DFT results

[DFT (PBEsol)] NiZrF₆ [Fm-3m] (remark: doubtful): calculated band gap = 1.44 eV
[DFT-LDA] Ag₂BiPO₆ [R3], +1.2% uniaxial strain along [0001]: elastic strain energy = 0.039 meV/atom, uniaxial stress (+ tensile, − compressive) = 0.337 GPa
[PET-OMat-S (machine-learned potential)] FeCoPd2 [Cmmm]: atomic volume = 13.6 Å3/atom
[DFT (PBEsol)] ordered Ga₀.₂₅Al₀.₇₅N [P3m1], +3% biaxial strain in the (0001) plane, other dimensions held: calculated smallest valence-to-conduction band gap at the same k-point = 2.860 eV; vs observed: Ga0.25Al0.75N (alloy, wurtzite, P63mc): band gap = 5.25 eV (film, 300 K, deep-UV photoluminescence)
[GW (G₀W₀@PBE)] rutile germanium oxide [P4₂/mnm]: calculated band gap = 4.05 eV; vs observed: band gap = 4.6 eV (rutile, single crystal, spectroscopic ellipsometry)
[MACE-MPA-0 (machine-learned potential)] CrAlB₃ [Cm], -1% biaxial strain in the (001) plane: atomic volume = 8.8 Å3/atom
[revTPSS] Ruddlesden–Popper Li₂SrNb₂O₇ [I4/mmm]: calculated smallest valence-to-conduction band gap at the same k-point = 1.901 eV
[GFN1-xTB (tight binding)] Co₃NiSi₈ [R-3m], -1% biaxial strain in the (0001) plane: elastic strain energy = 1.925 meV/atom, mean in-plane stress σ∥ (positive = tensile) = -2.236 GPa